Calculated properties

When antifluorite Rb₂Te is calculated with PET-OMAD-S (machine-learned potential), the shear modulus (VRH average) is 5.92 GPa, the aggregate Young's modulus Y (VRH) is 15.32 GPa, the highest Γ-point phonon frequency of the simulation cell is 87.71 cm^-1, the Poisson's ratio (Hill) is 0.294, the polycrystalline longitudinal elastic wave velocity vl is 2.475 km/s and the shear sound speed (polycrystalline) is 1.337 km/s.
When BN (F4̄3m) (at 20 GPa) is calculated with PET-OMAD-S (machine-learned potential) (remark: without LO-TO splitting), the highest Γ-point phonon frequency is 1093 cm^-1. As measured, BN (zinc blende (cubic), F-43m) at ambient pressure has a highest zone-centre phonon of 1056 cm⁻¹ (Raman scattering).
We ran PET-OMAD-S (machine-learned potential) on InScN2 (P3m1) and found that its shear modulus (VRH average) is 46.85 GPa, its aggregate Young's modulus Y (VRH) is 126.4 GPa, its C11 is 219.1 GPa, its C12 is 120.9 GPa, its C13 is 101.5 GPa and its C33 is 180.6 GPa.
We ran MACE-MPA-0 (machine-learned potential) on W₃Ni (Pm3̄m) and found that its min. optical phonon freq. at Γ (imag. as negative) is 96.00 cm^-1.